CsAgC2 (P42/mmc): calculated and measured properties

Lattice constant a. Calculations give 5.294 Å with HSE, 5.235 Å with GGA-PBEsol and 5.276 Å with r²SCAN. In the lab it is 5.247 Å.

Highest zone-center phonon (calculated without LO-TO splitting). Calculations give 1983 cm⁻¹ with GGA-PBEsol and 2017 cm⁻¹ with r²SCAN. In the lab it is 1965 cm⁻¹ (powder, Raman).

Lattice constant c. Calculations give 8.501 Å with GGA-PBEsol, 8.697 Å with r²SCAN and 8.965 Å with HSE. Experiment gives 8.528 Å.